| crystal | symmetry | case | measured | method | remark | result |
|---|---|---|---|---|---|---|
| Bi2PV3C6 | - | freestanding sheet | - | PBEsol | - | formation energy from the elements 0.78 eV atom⁻¹ |
| hexagonal Au5Rb | P6/mmm, No. 191 | - | - | SCAN | doubtful | mean density of states in a window of roughly ±0.4 eV centred on E_F 0.219 states/eV per atom |
| AlPO4 | I-4 | (100) surface, 10.1 Å film | - | TPSS | doubtful: it includes the strain energy of another functional's geometry | γ_surf 1.09 J m-2 |
| monoclinic GaAl3Ag4Se4Te4 | C2, No. 5 | - | - | r2SCAN | - | calculated VBM–CBM gap 1.26 eV |
| triclinic HgZn3Cd8S2Se10 | P1, No. 1 | substitutional Sb on the Se site (Sb_Se) (site 4 of 10), 1 in every 10 substituted | - | RPBE | doubtful | total spin magnetic moment of the cell 0.217 μ_B; maximum site-projected spin moment 0.095 μ_B |
| hexagonal InTi2C | P63/mmc, No. 194 | - | - | r²SCAN+SOC | - | mean density of states in a window of roughly ±0.4 eV centred on E_F 0.341 states/eV per atom |
| monoclinic MnPS3 | C2/m, No. 12 | substitutional Ge on the Mn site (Ge_Mn), 1 in every 6 substituted | - | rev-vdW-DF2 | - | total spin magnetic moment of the cell 5 μ_B; maximum site-projected spin moment 4.173 μ_B |
| tetragonal La2SOTe | I-4m2, No. 119 | - | - | PBEsol | - | highest zone-center phonon frequency of the computed cell 393.7 1/cm |
| Ag3In | P-3m1 | neutral In-on-Ag antisite (next to 12 Ag), 36-atom cell, Ag-rich | - | r2SCAN | - | defect formation energy -0.35 eV |
| Al2PAs | P3m1 | - | - | r2SCAN | - | calculated VBM–CBM gap 2.06 eV |
| Zn5S3Se2 | R3m | (11-20) surface, 5.8 Å film | - | PBEsol | - | mean NN distance 2.292 Å; extent of the slab's atomic coordinates along the surface normal 4.289 Å; shortest interatomic contact 2.238 Å |
| YCBr | - | N substituting for C in a sheet, 12.5% N | - | LDA | - | mean density of states in a window of roughly ±0.4 eV centred on E_F 0.221 states/eV per atom |
| orthorhombic WTa2Si6 | C222, No. 21 | (001) facet, film thickness 13.1 Å | - | r2SCAN | - | calculated VBM–CBM gap 0.00 eV |
| triclinic ZrGeSi2N4O2 | P1, No. 1 | - | - | PBE | doubtful | CBM effective mass 1.13 m0 |
| rutile TiO2 | - | - | band gap 3.05 eV (rutile) | PBEsol | - | calculated maximum bandgap in the neighbourhood of the Fermi energy 1.863 eV; calculated electronic gap between occupied and empty levels 1.863 eV |
| GaAl4P5 | Cm | Si substituting for Al (site 1 of 2), 1 in 12 | - | SevenNet-0 (machine-learned potential) | - | substitution energy 1.09 eV |
| tetragonal Ti2Ba2S5O | I4/mmm, No. 139 | - | - | BLYP | - | calculated VBM–CBM gap 0.00 eV |
| monoclinic ZrHfS3Te | Cm, No. 8 | - | - | r2SCAN | doubtful: the gap is so narrow that the bands may be crossed or inverted | calculated minimum direct band gap 0.163 eV |
| tetragonal Pt8Ti | I4/mmm, No. 139 | neutral Pt vacancy defect (Vac_Pt) (next to 10 Pt and 2 Ti), 27-atom host supercell | - | r2SCAN | - | mean density of states in a window of roughly ±0.4 eV centred on E_F 0.764 states/eV per atom |
| SnO | - | substitutional F on the O site (F_O) in a sheet, 1 in every 18 substituted | - | LDA | doubtful | workfunction 2.80 eV |
| cubic IrNbTa2 | Fm-3m, No. 225 | (110) facet, film thickness 6.8 Å | - | PBEsol | - | mean density of states in a window of roughly ±0.2 eV centred on E_F 0.989 states/eV per atom |
| tetragonal SnCuAg | I4/mmm, No. 139 | - | - | PBEsol | - | mean density of states in a window of roughly ±0.4 eV centred on E_F 0.332 states/eV per atom |
| rhombohedral Pb3Si2GeCl18 | R32, No. 155 | - | - | PBE | doubtful: it includes the strain energy of another functional's geometry | formation energy from the elements -1.03 eV atom⁻¹ |
| RuCoNi | P21/m | - | - | PBEsol | - | mean density of states in a window of roughly ±0.2 eV centred on E_F 1.443 states/eV per atom; spin polarization near the Fermi level -16.43 %; maximum site-projected spin moment 1.054 μ_B |